According to hybrid DFT (HSE06), a (001)-oriented surface of α-cristobalite-like CO₂ [P4₁2₁2, tetragonal] (7.0 Å thick film) has an E_vac − E_VBM of 10.55 eV. At the DFT-PBE level, a (100)-oriented surface of tetragonal AlF₄K [I-4m2, tetragonal] (14.6 Å thick film) shows an E_vac − E_VBM of 8.91 eV. According to r²SCAN+rVV10, a sheet of MoSeS [C2/m] (1 layer) has an E_vac − E_VBM of 5.82 eV. At the DFT (r2SCAN) level, a (001)-oriented surface of cubic AsIn [Pa-3, cubic] (3.8 Å thick film) shows an E_vac − E_VBM of 5.54 eV. When AsIn (F-43m) is measured, the ionisation energy is 5.42 eV. According to PBE+D3(BJ), the (11-20) surface of CdZnSSe [R3m] (6.0 Å film) has an E_vac − E_VBM of 5.77 eV. At the HSE06@PBE level, a (10-10)-oriented surface of wurtzite MgTe (11.9 Å thick film) shows an E_vac − E_VBM of 6.34 eV. At the DFT-PBE level, a (010)-oriented surface of monoclinic GeSi [Cm, monoclinic] (6.0 Å slab, dangling bonds saturated with H) shows an E_vac − E_VBM of 4.76 eV. According to PBE+D4, a (11-20)-oriented surface of rhombohedral AsGaInP [R3m, rhombohedral] (10.3 Å thick film) has an E_vac − E_VBM of 5.08 eV. At the DFT (LDA) level, a (11-20)-oriented surface of rhombohedral Al₃As₄Ga [R3m, rhombohedral] (10.0 Å thick film) shows an E_vac − E_VBM of 5.40 eV. At the HSE06@PBE level, a (110)-oriented surface of thortveitite-type In₂O₇Si₂ (15.7 Å thick film) shows an E_vac − E_VBM of 8.64 eV. According to DFT (r2SCAN), the (11-20) surface of In2PAs [R3m] (8.6 Å film) has an E_vac − E_VBM of 5.32 eV. At the DFT-PBEsol level, a (100)-oriented surface of rutile O₂Ti (9.2 Å thick film) shows an E_vac − E_VBM of 7.71 eV. When O2Ti (P42/mnm) is measured, the ionisation energy is 7.57 eV (single crystal, (001) face, UPS work function plus XPS valence-band edge). At the DFT-PBE level, a (11-20)-oriented surface of trigonal As₂Ga₃InSb₂ [P3m1, trigonal] (4.3 Å thick film) shows an E_vac − E_VBM of 5.23 eV. According to DFT-PBE, a (110)-oriented surface of diamond-cubic Ge [Fd-3m, cubic] (10.2 Å slab, dangling bonds saturated with H) has an E_vac − E_VBM of 4.39 eV. At the DFT-PBEsol level, a sheet of NiIBr (remark: doubtful) shows an E_vac − E_VBM of 4.92 eV. According to LAK, a sheet of ZrSn3Se8 [P-3m1] (2 layers) has an E_vac − E_VBM of 6.44 eV.